How well do first-principles methods describe triclinic Mg2B2O5?

Volume. Experiment gives 9.52 Å³/atom (296 K, diffraction) and 9.57 Å³/atom (diffraction). Calculations give 9.4 Å³/atom with r²SCAN+rVV10, 9.592 Å³/atom with SevenNet-l3i5+D3(BJ) (machine-learned potential), 9.52 Å³/atom with HSE06, 9.52 Å³/atom with PBE0, 9.791 Å³/atom with PBE, 9.48 Å³/atom with r2SCAN and 9.53 Å³/atom with PBEsol.

Static dielectric constant. Measurements give 6.6 (polycrystal, 97% dense, dielectric resonator). Calculations give 6.6 with r²SCAN+rVV10 and 6.69 with r2SCAN.

Density. Measurements give 2.92 g/cm³ (triclinic). Calculations give 2.91 g/cm³ with PBEsol, 2.82 g/cm³ with PBE, 2.91 g/cm³ with PBE0, 2.91 g/cm³ with HSE06, 2.95 g/cm³ with r²SCAN+rVV10 and 2.92 g/cm³ with r2SCAN.